Computed values

YSc2O4 (Cmcm) / SOGGA / density of states N(E) averaged over approximately E_F ± 0.4 eV 0.257 states/eV per atom
Ni3Si4 (C2/m), (010) surface, 5.4 Å film / LDA (remark: doubtful: it includes the strain energy of another functional's geometry) / E_surf 2.03 J m-2
Pd5Ti3 (Ibam), neutral C in an interstitial position (C_i), 32-atom cell, Pd-rich / vdW-DF3-opt1 (remark: doubtful: it includes the strain energy of another functional's geometry) / E_f 0.12 eV
AgIn8 (I4/mmm) / PBEsol / calculated band gap 0.00 eV
W3Ta2S5Se5 (Cm), neutral interstitial W (W_i), 30-atom cell / r2SCAN+D3(BJ) / maximum host-atom displacement Δr_max 0.104 Å
ZnS (P3m1), W substituting for Zn (site 3 of 8), 1 in 24 / HSE06 / calculated maximum gap around the Fermi energy 1.976 eV / calculated energy of the lowest unoccupied state relative to the highest occupied state 0.823 eV; vs measured: undoped ZnS (sphalerite, F-43m): band gap 3.6 eV (at Γ)
SnBaO3 (Imma) / PBEsol / calculated maximum gap around the Fermi energy 0.997 eV / calculated energy of the lowest unoccupied state relative to the highest occupied state 0.997 eV; vs measured: SnBaO3 (perovskite, Pm-3m): band gap 3.1 eV
V2Sc (I4/mmm), (110) surface, 9.0 Å film / LDA (remark: doubtful: it includes the strain energy of another functional's geometry) / E_surf 2.17 J m-2
Au2MgBa, (11-20) thin film, about 14 Å thick (on the ordered crystal's own axes), with Pd for the outermost Au / r²SCAN / E_vac − E_F 2.95 eV
Au3GeSb (P-1), (010) surface, 12.4 Å film / r²SCAN / density of states N(E) averaged over approximately E_F ± 0.2 eV 0.388 states/eV per atom
Ta5Sb4 (I4/m), (001) surface, 5.3 Å film / PBEsol / density of states N(E) averaged over approximately E_F ± 0.2 eV 0.743 states/eV per atom
lambda-MnO2, (001) surface, 8.0 Å film / PBEsol (remark: not the ground state) / calculated band gap 0.00 eV; vs measured: bulk MnO2 (P42/mnm): band gap 0.26 eV (powder)
β-SeO2, Ir-for-Se substitution (Ir_Se) (site 2 of 2), 1 in 8 / TASK / total spin moment m_s of the cell 0.999 μB / largest local magnetic moment (spin contribution) 0.524 μB
Cu5Ni2Pt (I4/mmm) / PBEsol / cell volume per atom 11.6 Å3/atom
Pb2SnMgTeS3 (P-1) / HSE06 / E_f -0.62 eV per atom
In4Ag5Au3 (P3m1), neutral In-on-Ag antisite (In_Ag) (next to 12 Ag), 48-atom cell, from the pure elements / r2SCAN+SOC (remark: doubtful: it includes the strain energy of another functional's geometry) / E_f -0.39 eV
MoTa2S5Se, two-dimensional (2D) nanosheet / rev-vdW-DF2 / density of states N(E) averaged over approximately E_F ± 0.4 eV 0.585 states/eV per atom
Cs4H3Br (Pmmm), neutral Cs vacancy (V_Cs) (site 1 of 3), 32-atom cell, from the pure elements / r²SCAN / E_f 3.00 eV
VTi2Ge6 (C222) / PET-OMat-S (machine-learned potential) / lowest zone-center optical phonon frequency (negative if imaginary) 96.25 1/cm
Zr2HfS3Se3 (R3), two-dimensional (2D) nanosheet, 1 layer / HSE06+D3 / mean nearest-neighbour (NN) spacing 2.583 Å / separation of the outermost nuclei along the surface normal 2.997 Å / a 6.424 Å
ordered In0.4Ga0.6As0.2Sb0.8 (Imm2), (100) surface, 8.7 Å film / r²SCAN / E_surf 0.48 J m-2
Au2Pt (I4/mmm), neutral Pt-on-Au antisite (Pt_Au), 27-atom cell / r²SCAN / density of states N(E) averaged over approximately E_F ± 0.4 eV 0.478 states/eV per atom
Mo3Rh5 (Amm2), Mn substituting for Mo (site 3 of 3), 1 in 12 / PBEsol / ΔE_sub 0.45 eV
TaLiNa2S4 (P-42m), W-for-Ta substitution (W_Ta), 1 in 4 / LDA / total spin moment m_s of the cell 1 μB / largest local magnetic moment (spin contribution) 0.519 μB